With r²SCAN, we obtain for NbVO4F2 [P21, No. 4] a volume per atom of 13.9 Å³ per atom. Calculations on K2NiP [Cmcm] with r²SCAN yield a volume per atom of 27.6 Å³ per atom. With r²SCAN, we obtain for NaCaAs [P4/nmm, No. 129] a volume per atom of 24.5 Å³ per atom. With r2SCAN+rVV10, we obtain for Rh2Ru2Te3I2 [R3m, No. 160] a volume per atom of 22.8 Å³ per atom. Calculations on CaPd6Tl [Pmma, No. 51] with r²SCAN yield a volume per atom of 16.8 Å³ per atom. Calculations on Na5Ba2Sb3 [I4/mmm, No. 139] with r²SCAN yield a volume per atom of 31.7 Å³ per atom. With r²SCAN, we obtain for Y2Be2SiO7 [P21, No. 4] a volume per atom of 10.7 Å³ per atom. Experimentally, Y2Be2SiO7 (P-421m) has a volume of 10.50 Å³/atom (diffraction). With r²SCAN, we obtain for AuMo6S8 [R-3] a volume per atom of 18.4 Å³ per atom. Calculations on 3R-copper aluminum dioxide with HSE06 yield a volume per atom of 10.0 Å³ per atom. When it is measured, the volume is 10.04 Å³/atom (diffraction). With r²SCAN, we obtain for Ti3Ge [I-4, No. 82] a volume per atom of 16.7 Å³ per atom. Calculations on Sr2GdAlO5 [Fmmm] with r²SCAN yield a volume per atom of 13.6 Å³ per atom. Calculations on PbSi2O6 [P-31m, No. 162] with r²SCAN yield a volume per atom of 9.7 Å³ per atom. With r²SCAN, we obtain for indium antimonate (InSbO4) [P2/c, No. 13] a volume per atom of 12.1 Å³ per atom. With GGA-PBE, we obtain for Th3Pa [Pm-3m, No. 221] a volume per atom of 30.1 Å³ per atom. Calculations on magnesium gallium oxide (MgGa2O4) [R3m, No. 160] with r²SCAN yield a volume per atom of 10.3 Å³ per atom. Calculations on ZrPt5Al2 [P4/mmm, No. 123] with r²SCAN yield a volume per atom of 15.3 Å³ per atom.